DFT results

stannite Cu2CdSnS4 in I-42m (+2.4% uniaxial strain along [001]) was studied in r2SCAN, where its V/N equals 21.3 Å3/atom.

Within HISS, ZrNiCuAl in No. 216 is found to have a V/N of 14.4 Å3/atom.

Sr4GeTeI2 in No. 10 was studied in PBE0, where its V/N equals 39.1 Å3/atom.

Within r2SCAN+SOC, NbV5Ir2 in P-4m2 is found to have a V/N of 14.1 Å3/atom.

KRbTl2O2 in Cm (-2.4% biaxial strain in the (010) plane) was studied in PBEsol, where its V/N equals 23.3 Å3/atom.

Within PET-MAD-S 1.6 (machine-learned potential), MgCd3S4 in No. 160 is found to have a V/N of 24.7 Å3/atom.

Within PBEsol, Ti2NbAl9 in No. 69 is found to have a V/N of 15.6 Å3/atom.

Bi2O2Te in No. 139 was studied in MACE-MPA-0 (machine-learned potential), where its V/N equals 20.6 Å3/atom.

Within PBEsol, Ag2Zn3 in No. 164 is found to have a V/N of 16.9 Å3/atom.

HfAuCuZn in No. 216 was studied in HSEsol, where its V/N equals 15.8 Å3/atom.

VRh3 in Pm-3m (+0.75% uniaxial strain along [111]) was studied in r2SCAN, where its V/N equals 13.5 Å3/atom. In the lab, unstrained VRh3 (Pm-3m) shows a volume of 13.55 Å³/atom (diffraction).

LaBiO2S in No. 107 was studied in SCAN+rVV10, where its V/N equals 18.4 Å3/atom.

Mg2La4TlGaN2 in No. 139 was studied in PET-OMat-S (machine-learned potential), where its V/N equals 23.5 Å3/atom.

Mg5SSe4 in No. 139 (ε_biax = -1.5% in the (001) plane) was studied in BEEF-vdW, where its V/N equals 20.1 Å3/atom.

Within HSE06, SrZrRh2 in No. 123 is found to have a V/N of 20.2 Å3/atom.

SC16 GaAs was studied in SevenNet-l3i5 (machine-learned potential), where its V/N equals 21.9 Å3/atom. As measured, GaAs (F-43m) has a volume of 22.59 Å³/atom (diffraction).